Computed values

| compound | symmetry | system | functional | remark | result | lab value |
|---|---|---|---|---|---|---|
| CuMg3O4 | Pm-3m, #221 | - | HSE06 | - | ΔH_f -2.22 eV/atom | - |
| MnFeB2 | Amm2 | (111) surface, slab: large | learned potential, on a structure that it relaxed and DFT didn't | - | MLIP adsorption energy of F (MLIP-relaxed structure, no DFT relaxation) -0.537 eV | - |
| Li6Nb2O7 | P-1 | - | r2SCAN | - | volume per atom 9.8 Å³ per atom | - |
| ScInTe3 | Cmc21, #36 | (010) slab | r2SCAN+rVV10 | - | depth of the conduction band minimum below the vacuum level in semilocal DFT 4.54 eV; semilocal ionization energy 5.15 eV | - |
| AlSb(BO3)2 | C2, #5 | (111) slab | r2SCAN | - | γ_surf 0.91 J/m2 | - |
| Fe5Pt3 | Cmmm, #65 | - | r2SCAN | - | volume per atom 13.6 Å³ per atom | - |
| NdCu3Ga4O12 | Im-3, #204 | - | r2SCAN+U | 4f levels left out | theoretical lowest direct bandgap 1.74 eV | - |
| Al2BiAs | P-4m2 | - | r2SCAN+rVV10 | - | volume per atom 26.9 Å³ per atom | - |
| pyrochlore Lu2V2O7 | - | element: O, face: (1 0 0) | r2SCAN+U | - | formation energy of a surface O vacancy 3.43 eV | - |
| antifluorite Be2C | - | - | r2SCAN+rVV10 | - | density 2.46 g/cm3; energy relative to the most stable decomposition products -282 meV atom⁻¹; E_coh 5.45 eV/atom | density 2.437 g/cm³ (CaF2 type, X-ray), cohesive energy 5.12 eV per atom (cubic, atomization energy from thermochemical data at 298 K) |
| Ca4Ta2O9 | P-3c1 | - | DD-RSH-CAM with spin-orbit coupling | - | theoretical DD-RSH-CAM direct–fundamental gap difference E_g,dir − E_g 0.00 eV | - |
| NaCa7V8O16 | C2/m, #12 | - | HSE06 | - | largest atom-resolved magnetic moment 2.20 Bohr magnetons; magnetization 0.16 T; E(lowest non-FM order) − E(FM) -118 meV per magnetic atom | - |
| Cu2ZnSnTe2S2 | C2, #5 | - | r2SCAN+rVV10 | - | modulus of rigidity (G) 27 GPa; modulus of elasticity 72 GPa | - |
| ScW24Mo7 | Fm-3m, #225 | isolated Sc solute atom | r2SCAN | with the Sc on W | dopant solution energy 0.07 eV; dissolution energy per dopant atom at saturation 0.07 eV; solute misfit volume ΔV 2.2 Å3; dopant–vacancy binding energy 0.10 eV | - |
| Ag3PS4 | Pmn21, #31 | - | HSE06 | - | volume per atom 22.0 Å³ per atom | volume 21.32 Å³/atom (diffraction) |
| Ce2Te3 | Pnma | - | r2SCAN | - | ΔH_f -1.77 eV/atom | - |
| La2Zn5In | Cmcm, #63 | - | r2SCAN | - | K_0 67 GPa | - |
| Rh6ZnIn5 | Cmmm, #65 | (010) slab | the study of adsorption in HSE06 (starting from r2SCAN's structures) | - | HSE06 adsorption energy of H -0.47 eV; HSE06 adsorption energy of CO -1.941 eV; HSE06 adsorption energy of H relative to that of CO 1.47 eV | - |
| NdGaSb2 | I-42d, #122 | (116) slab | RPBE | - | C adsorption energy (RPBE) 3.85 eV | - |
| Y12Sn5S28 | P1, #1 | - | r2SCAN+rVV10 | - | K_0 66 GPa | - |
| PtSnSb | P2/m | neutral Sn vacancy | r2SCAN | - | ΔM_tot per vacancy 0.00 Bohr magnetons | - |
| Pt2Al | Pnma, #62 | - | RPBE | −1.57 eV on another face | RPBE adsorption energy of CO -1.26 eV | - |
| InGa3Se4 | P3m1, #156 | - | r2SCAN+rVV10 | - | density 5.17 g/cm3; energy relative to the most stable decomposition products 15 meV atom⁻¹; E_coh 3.47 eV/atom | - |
| Y2Fe2B2C | C2/m, #12 | - | r2SCAN, for its lowest face | - | surface formation energy per unit area 1.42 J/m2; work function 2.23 eV | - |